Computed values

PBEsol (partly with r2SCAN force constants) + T-matrix and Boltzmann transport gives Pb substituting for Si (Pb_Si) in 3C-silicon carbide (space group F-43m, cubic) (neutral charge state) (remark: the same calculation in r2SCAN missed its lab check; from a small supercell, whose images affect the defect strongly) a lattice thermal conductivity (LTC) with 1 × 10^17 defects/cm^3 at T = 300 K of 477 W m-1 K-1, a k_L (300 K, defect conc. 1e18 cm⁻³) of 448 W m-1 K-1, a lattice thermal conductivity at 300 K for a defect concentration of 1 × 10¹⁹ cm⁻³ of 348 W m-1 K-1 and a lattice heat conductivity for 1 × 10²⁰ defects per cubic centimetre at 300 K of 163 W m-1 K-1.
r2SCAN + T-matrix and Boltzmann transport predicts that In substituting for Si (In_Si) in zinc-blende Ge0.5Si0.5 (ordered model, q = -1, n_def = 1×10²⁰ cm⁻³, without phonon-carrier scattering) (remark: this method missed its lab check on dopants that give free carriers; the real, disordered material conducts heat much less well) has a phonon thermal conductivity at 300 K with the defect's mass mismatch but unchanged force constants of 59.9 W m-1 K-1 and a κ_lat at 300 K with the defect modeled as a pure force-constant perturbation of 81.2 W m-1 K-1.
r2SCAN + T-matrix and Boltzmann transport gives the H interstitial (H_i) in AlN (aluminum nitride) (q = +1, w/o free-carrier scattering, directional avg.) (remark: this method missed its lab check on dopants that give free carriers; the defect's scattering is probably a little low; rough, as an atom is too loosely held to be harmonic) a lattice thermal conductivity (LTC) with 1 × 10^17 defects/cm^3 at T = 300 K of 342 W m-1 K-1, a k_L (300 K, defect conc. 1e18 cm⁻³) of 327 W m-1 K-1, a lattice thermal conductivity at 300 K for a defect concentration of 1 × 10¹⁹ cm⁻³ of 264 W m-1 K-1, a lattice heat conductivity for 1 × 10²⁰ defects per cubic centimetre at 300 K of 136 W m-1 K-1 and a κ_L at 300 K with 1 × 10²¹ defects/cm³ of 48.1 W m-1 K-1.
PBEsol (partly with r2SCAN force constants) + T-matrix and Boltzmann transport predicts that the Fe interstitial (Fe_i) in ZnInGaO4 (indium gallium zinc oxide) (space group R3m, rhombohedral) (ordered structure, charge state +3, 5 unpaired electrons, phonon-carrier scattering neglected, defect concentration 1×10²⁰ cm⁻³, directionally averaged) (remark: the same calculation in r2SCAN missed its lab check on dopants that give free carriers; the defect's scattering is probably a little low; leaves out scattering by the defect's spin or reorientation; the real, disordered material conducts heat much less well) has a 300 K lattice thermal conductivity with phonon MFPs boundary-limited to 20 nm of 3.98 W m-1 K-1, a 300 K lattice thermal conductivity with phonon MFPs boundary-limited to 100 nm of 6.01 W m-1 K-1 and a 300 K lattice thermal conductivity with phonon MFPs boundary-limited to 1000 nm of 9.73 W m-1 K-1.
HSE06 (partly with r2SCAN force constants) + T-matrix and Boltzmann transport gives Zr substituting for Ga (Zr_Ga) in alpha-gallium(III) oxide (space group R-3c, rhombohedral) (defect charge +1, conc. 1E20 cm-3, w/o free-carrier scattering, directional avg.) (remark: the same calculation in r2SCAN missed its lab check on dopants that give free carriers; the defect's scattering is probably a little low) a κ_lat at 300 K with the defect modeled as a pure force-constant perturbation of 13.9 W m-1 K-1.
HSE06 (partly with r2SCAN force constants) + T-matrix and Boltzmann transport predicts that interstitial Cl in C (space group Fd-3m) (charge -1, no free-carrier scattering, 1e20 defects/cm³) (remark: the same calculation in r2SCAN missed its lab check on dopants that give free carriers; from a small supercell, whose images affect the defect strongly) has a lattice thermal conductivity at 300 K with defect scattering from force-constant changes only (defect mass neglected) of 1010 W m-1 K-1.
r2SCAN + T-matrix and Boltzmann transport predicts that Sn substituting for Al (Sn_Al) in AlAs (aluminum arsenide) (+1 charge state, excluding phonon scattering by free carriers) (remark: this method missed its lab check on dopants that give free carriers; the defect's scattering is probably a little low) has a lattice thermal conductivity (LTC) with 1 × 10^17 defects/cm^3 at T = 300 K of 100 W m-1 K-1, a k_L (300 K, defect conc. 1e18 cm⁻³) of 97.0 W m-1 K-1, a lattice thermal conductivity at 300 K for a defect concentration of 1 × 10¹⁹ cm⁻³ of 78.2 W m-1 K-1, a lattice heat conductivity for 1 × 10²⁰ defects per cubic centimetre at 300 K of 39.2 W m-1 K-1 and a κ_L at 300 K with 1 × 10²¹ defects/cm³ of 14.4 W m-1 K-1.
HSE06 (partly with r2SCAN force constants) + T-matrix and Boltzmann transport gives Mg substituting for Ga (Mg_Ga) in GaAs (gallium(III) arsenide) (-1 charge state, excluding phonon scattering by free carriers) (remark: the same calculation in r2SCAN missed its lab check on dopants that give free carriers; the defect's scattering is probably a little low) a lattice thermal conductivity (LTC) with 1 × 10^17 defects/cm^3 at T = 300 K of 46.2 W m-1 K-1, a k_L (300 K, defect conc. 1e18 cm⁻³) of 46.0 W m-1 K-1, a lattice thermal conductivity at 300 K for a defect concentration of 1 × 10¹⁹ cm⁻³ of 44.2 W m-1 K-1, a lattice heat conductivity for 1 × 10²⁰ defects per cubic centimetre at 300 K of 33.6 W m-1 K-1 and a κ_L at 300 K with 1 × 10²¹ defects/cm³ of 15.5 W m-1 K-1.
HSE06 (partly with r2SCAN force constants) + T-matrix and Boltzmann transport gives P substituting for O (P_O) in ZnO (zinc(II) oxide) (defect charge -1, conc. 1E20 cm-3, w/o free-carrier scattering, directional avg.) (remark: the same calculation in r2SCAN missed its lab check on dopants that give free carriers; the defect's scattering is probably a little low; the change in the bonds probably reaches beyond the atoms calculated) a 300 K lattice thermal conductivity with phonon MFPs boundary-limited to 20 nm of 9.20 W m-1 K-1, a 300 K lattice thermal conductivity with phonon MFPs boundary-limited to 100 nm of 16.6 W m-1 K-1 and a 300 K lattice thermal conductivity with phonon MFPs boundary-limited to 1000 nm of 26.4 W m-1 K-1.
HSE06 (partly with r2SCAN force constants) + T-matrix and Boltzmann transport predicts that W on Ge's site in diamond-cubic Ge (space group Fd-3m) (neutral, 2 unpaired electrons, 1e20 defects/cm³) (remark: the same calculation in r2SCAN missed its lab check; leaves out scattering by the defect's spin or reorientation; from a small supercell, whose images affect the defect strongly) has a 300 K lattice thermal conductivity with phonon MFPs boundary-limited to 20 nm of 6.71 W m-1 K-1, a 300 K lattice thermal conductivity with phonon MFPs boundary-limited to 100 nm of 12.5 W m-1 K-1 and a 300 K lattice thermal conductivity with phonon MFPs boundary-limited to 1000 nm of 20.6 W m-1 K-1.
r2SCAN + T-matrix and Boltzmann transport gives the O interstitial (O_i) in GaN (gallium(III) nitride) (neutral defects, 1 × 10²⁰ cm⁻³, directionally averaged) (remark: this method missed its lab check; rough, as an atom is too loosely held to be harmonic) a lattice thermal conductivity at 300 K with defect scattering from force-constant changes only (defect mass neglected) of 105 W m-1 K-1.
HSE06 (partly with r2SCAN force constants) + T-matrix and Boltzmann transport gives Cr substituting for B (Cr_B) in c-boron nitride (defect density 1e20 cm-3, +1 charge state, 2 unpaired spins, electron-phonon scattering not included) (remark: the same calculation in r2SCAN missed its lab check on dopants that give free carriers; the defect's scattering is probably a little low; leaves out scattering by the defect's spin or reorientation; from a small supercell, whose images affect the defect strongly) a 300 K lattice thermal conductivity with phonon MFPs boundary-limited to 20 nm of 58.1 W m-1 K-1, a 300 K lattice thermal conductivity with phonon MFPs boundary-limited to 100 nm of 142 W m-1 K-1 and a 300 K lattice thermal conductivity with phonon MFPs boundary-limited to 1000 nm of 245 W m-1 K-1.
PBEsol (partly with r2SCAN force constants) + T-matrix and Boltzmann transport gives Ge on Be's site in wurtzite BeO (space group P63mc) (charge +2, no free-carrier scattering, 1e20 defects/cm³, averaged over directions) (remark: the same calculation in r2SCAN missed its lab check on dopants that give free carriers) a phonon thermal conductivity at 300 K with the defect's mass mismatch but unchanged force constants of 191 W m-1 K-1.
PBEsol (partly with r2SCAN force constants) + T-matrix and Boltzmann transport gives Ge substituting for B (Ge_B) in zinc-blende boron phosphide (q = +1, n_def = 1 × 10²⁰ cm⁻³, no scattering by free carriers) (remark: the same calculation in r2SCAN missed its lab check on dopants that give free carriers; from a small supercell, whose images affect the defect strongly) a phonon thermal conductivity at 300 K with the defect's mass mismatch but unchanged force constants of 174 W m-1 K-1 and a κ_lat at 300 K with the defect modeled as a pure force-constant perturbation of 345 W m-1 K-1.
HSE06 (partly with r2SCAN force constants) + T-matrix and Boltzmann transport predicts that B substituting for Mg (B_Mg) in MgO (magnesia) (q = -1, B relaxed off-site, no electron–phonon scattering, defect density 1e20 cm⁻³) (remark: the same calculation in r2SCAN missed its lab check on dopants that give free carriers; the defect's scattering is probably a little low) has a 300 K lattice thermal conductivity with phonon MFPs boundary-limited to 20 nm of 15.2 W m-1 K-1, a 300 K lattice thermal conductivity with phonon MFPs boundary-limited to 100 nm of 22.3 W m-1 K-1 and a 300 K lattice thermal conductivity with phonon MFPs boundary-limited to 1000 nm of 29.4 W m-1 K-1.
PBEsol (partly with r2SCAN force constants) + T-matrix and Boltzmann transport predicts that the Li interstitial (Li_i) in monoclinic hafnia (q = +1, w/o free-carrier scattering, directional avg.) (remark: the same calculation in r2SCAN missed its lab check on dopants that give free carriers; the defect's scattering is probably a little low; the host's anharmonic force constants fit less well than usual) has a lattice thermal conductivity (LTC) with 1 × 10^17 defects/cm^3 at T = 300 K of 13.1 W m-1 K-1, a k_L (300 K, defect conc. 1e18 cm⁻³) of 13.1 W m-1 K-1, a lattice thermal conductivity at 300 K for a defect concentration of 1 × 10¹⁹ cm⁻³ of 13.0 W m-1 K-1, a lattice heat conductivity for 1 × 10²⁰ defects per cubic centimetre at 300 K of 12.0 W m-1 K-1 and a κ_L at 300 K with 1 × 10²¹ defects/cm³ of 8.29 W m-1 K-1.
r2SCAN + T-matrix and Boltzmann transport predicts that Zr substituting for Si (Zr_Si) in β-silicon nitride (charge q = 0, n_def = 1×10²⁰ cm⁻³) (remark: this method missed its lab check; may not be converged in the phonon mesh; this method makes the pure crystal's conductivity far too high) has an in-plane (⊥ c) lattice thermal conductivity at 300 K of 53.4 W m-1 K-1 and a lattice thermal conductivity along the c axis at 300 K of 96.9 W m-1 K-1.
r2SCAN + T-matrix and Boltzmann transport gives the Zn interstitial (Zn_i) in bixbyite indium(III) oxide (space group Ia-3, cubic) (+2 charge state, excluding phonon scattering by free carriers) (remark: this method missed its lab check on dopants that give free carriers; the defect's scattering is probably a little low; rough, as it's largely extrapolated to long waves) a κ_L at 300 K with 1 × 10²¹ defects/cm³ of 4.38 W m-1 K-1.
HSE06 (partly with r2SCAN force constants) + T-matrix and Boltzmann transport predicts that the H interstitial (H_i) in alpha-aluminum oxide (space group R-3c, rhombohedral) (q = -1, w/o free-carrier scattering, directional avg.) (remark: the same calculation in r2SCAN missed its lab check on dopants that give free carriers; the defect's scattering is probably a little low) has a lattice thermal conductivity (LTC) with 1 × 10^17 defects/cm^3 at T = 300 K of 37.3 W m-1 K-1, a k_L (300 K, defect conc. 1e18 cm⁻³) of 37.3 W m-1 K-1, a lattice thermal conductivity at 300 K for a defect concentration of 1 × 10¹⁹ cm⁻³ of 36.7 W m-1 K-1, a lattice heat conductivity for 1 × 10²⁰ defects per cubic centimetre at 300 K of 32.2 W m-1 K-1 and a κ_L at 300 K with 1 × 10²¹ defects/cm³ of 19.5 W m-1 K-1.
HSE06 (partly with r2SCAN force constants) + T-matrix and Boltzmann transport gives Ag on Si's site in diamond cubic Si (space group Fd-3m) (charge +1, no free-carrier scattering, 1e20 defects/cm³) (remark: the same calculation in r2SCAN missed its lab check on dopants that give free carriers; may not be converged in the phonon mesh; rough, as its electronic state depends on the k-points; rough, as an atom is too loosely held to be harmonic; the force constants are rough) a 300 K lattice thermal conductivity with phonon MFPs boundary-limited to 20 nm of 11.6 W m-1 K-1, a 300 K lattice thermal conductivity with phonon MFPs boundary-limited to 100 nm of 18.7 W m-1 K-1 and a 300 K lattice thermal conductivity with phonon MFPs boundary-limited to 1000 nm of 23.3 W m-1 K-1.
r2SCAN + T-matrix and Boltzmann transport predicts that N on P's site in zinc-blende InP (space group F-43m) (neutral) (remark: this method missed its lab check) has a lattice thermal conductivity (LTC) with 1 × 10^17 defects/cm^3 at T = 300 K of 64.2 W m-1 K-1, a k_L (300 K, defect conc. 1e18 cm⁻³) of 63.7 W m-1 K-1, a lattice thermal conductivity at 300 K for a defect concentration of 1 × 10¹⁹ cm⁻³ of 59.7 W m-1 K-1, a lattice heat conductivity for 1 × 10²⁰ defects per cubic centimetre at 300 K of 41.3 W m-1 K-1 and a κ_L at 300 K with 1 × 10²¹ defects/cm³ of 20.0 W m-1 K-1.
PBEsol (partly with r2SCAN force constants) + Boltzmann transport (3- and 4-phonon and isotope scattering) gives rutile germania (space group P42/mnm, tetragonal) (remark: not checked against measurements) an in-plane (⊥ c) lattice thermal conductivity at 300 K of 37.2 W m-1 K-1 and a lattice thermal conductivity along the c axis at 300 K of 60.5 W m-1 K-1. When GeO2 (P42/mnm) is measured, the thermal conductivity is 52.9 W/(m K) (film, 1100 nm, along c, 300 K, time-domain thermoreflectance).